LDA gives CuNi7C2 (P4/mmm, tetragonal) a spin polarization near the Fermi level of -14.93 %.

PBEsol predicts that MnPtNi6 (Fm-3m, cubic) (remark: doubtful) has a spin polarization near the Fermi level of -46.40 %.

PBEsol gives HfTi2VS8 (P2/m, monoclinic) a spin polarization near the Fermi level of 42.18 % and a largest atomic spin magnetic moment of 0.800 μB.

PBE gives cubic SrRuO3 (Pm-3m) a spin polarization near the Fermi level of 1.95 % and a largest atomic spin magnetic moment of 0.825 μB. In the lab, SrRuO3 (Pnma) shows an ordered moment of 1.4 μB (for Ru, neutron powder diffraction).

PBE gives MgFe2O4 (Fd-3m, cubic) (remark: not the ground state) a spin polarization near the Fermi level of 3.84 %.

PBEsol gives Mn2FeCo (Immm, orthorhombic) (+1.6% biaxial strain in the (001) plane) a spin polarization near the Fermi level of 37.34 % and a half-trace of the in-plane stress tensor (compression negative) of 6.433 GPa.

PBEsol gives Mn3Co3Ni2N2 (P-4m2) (remark: doubtful) a spin polarization near the Fermi level of -19.56 %.

PBEsol gives Ba2CeCrS6 (P4/mmm, tetragonal) a spin polarization near the Fermi level of 48.71 % and a largest atomic spin magnetic moment of 2.537 μB.

WC gives MnPtSb (F-43m, cubic) a spin polarization near the Fermi level of 75.16 % and a largest atomic spin magnetic moment of 3.780 μB. When MnPtSb (F-43m) is measured, the ordered moment is 4.02 μB (for Mn, XMCD sum rules).

PBE gives K4CrPtF12 (R-3m, rhombohedral) (remark: doubtful: the average over energy may be far from the value at the Fermi level itself, and can even change the other way) a spin polarization near the Fermi level of 97.94 %.

PBEsol predicts that Ba2Fe2OS2F2 (I4/mmm, tetragonal) (remark: doubtful) has a spin polarization near the Fermi level of -41.70 %.

PBE gives CdVO3 (P4mm, tetragonal) (remark: doubtful) a spin polarization near the Fermi level of 62.78 %.

PBEsol predicts that CoFe (Cmmm, orthorhombic) (+1% uniaxial strain along [001], other dimensions held) has a spin polarization near the Fermi level of -64.15 % and a tension-positive uniaxial stress of 3.795 GPa.

SCAN predicts that cubic SrVO3 (-1.5% biaxial strain in the (110) plane) (remark: doubtful) has a spin polarization near the Fermi level of 94.06 % and a largest atomic spin magnetic moment of 1.021 μB.

AM05 predicts that La2CoAlO6 (P4/mmm, tetragonal) (+2% biaxial strain in the (100) plane) (remark: doubtful: the k-mesh, or the interpolation on it, may be too coarse) has a spin polarization near the Fermi level of -77.19 % and a largest atomic spin magnetic moment of 0.573 μB.

PBE predicts that Ca2RuNbO6 (P4/mmm, tetragonal) (remark: doubtful) has a spin polarization near the Fermi level of -48.52 %.

r2SCAN gives La2RuVO6 (P4/mmm, tetragonal) a spin polarization near the Fermi level of -46.82 %.

WC predicts that La2MoN2O2 (P-6m2, hexagonal) (remark: doubtful) has a spin polarization near the Fermi level of -24.78 %.

PBEsol predicts that Sr2ZrRuO6 (Amm2, orthorhombic) (at 2 GPa) has a spin polarization near the Fermi level of 11.55 %.

PBEsol predicts that Cu2ZnSnO4 (P-3m1, trigonal) (+1.5% biaxial strain in the (0001) plane) has a spin polarization near the Fermi level of -43.54 %, a largest atomic spin magnetic moment of 0.168 μB, an energy relative to the unstrained structure of 2.223 meV atom⁻¹ and a half-trace of the in-plane stress tensor (compression negative) of 1.945 GPa.

PBE gives CaHfFe4 (P-6m2, hexagonal) (spins ferromagnetic) (remark: doubtful) a spin polarization near the Fermi level of -25.05 %.

PW91 gives La2MnAlO6 (P4/mmm) (at 12 GPa) (remark: doubtful) a spin polarization near the Fermi level of -53.05 % and a largest atomic spin magnetic moment of 3.074 μB.

PBEsol gives CaCo4O8 (R-3m, rhombohedral) (+2% uniaxial strain along [0001]) (remark: doubtful: the average over energy may be far from the value at the Fermi level itself, and can even change the other way) a spin polarization near the Fermi level of -62.89 %.

PBEsol gives La2ScRuO6 (P4/mmm, tetragonal) (remark: doubtful) a spin polarization near the Fermi level of -22.57 % and a largest atomic spin magnetic moment of 0.515 μB.

PBE predicts that VAlO3 (R-3, rhombohedral) has a spin polarization near the Fermi level of 99.99 % and a largest atomic spin magnetic moment of 1.605 μB.

LDA gives FeCo2Ni (P4/mmm, tetragonal) (+2% uniaxial strain along [100], other dimensions held) a spin polarization near the Fermi level of -35.18 %, a largest atomic spin magnetic moment of 2.437 μB, an energy relative to the unstrained structure of 4.106 meV atom⁻¹ and a tension-positive uniaxial stress of 6.324 GPa.

PBEsol predicts that Fe3C (Pnma) (+1.5% biaxial strain in the (100) plane, other dimensions held) has a spin polarization near the Fermi level of -13.80 % and a largest atomic spin magnetic moment of 1.833 μB.

PBE gives Cu2CdSiO4 (P-3m1, trigonal) a spin polarization near the Fermi level of -38.26 % and a largest atomic spin magnetic moment of 0.154 μB.

PBEsol predicts that Fe2Pt3Ni3 (P-4m2) has a spin polarization near the Fermi level of -56.93 % and a largest atomic spin magnetic moment of 3.022 μB.

LAK gives spinel Mg2VO4 (spins ferromagnetic) (remark: doubtful) a spin polarization near the Fermi level of 100 %.

WC gives Ba2NiMoSe6 (Fm-3m) (at 6 GPa) (remark: doubtful) a spin polarization near the Fermi level of 19.14 % and a largest atomic spin magnetic moment of 0.614 μB.

PBE predicts that Ni2Si (Fm-3m, cubic) (on the lattice of Pd2Si) has a spin polarization near the Fermi level of 3.35 %.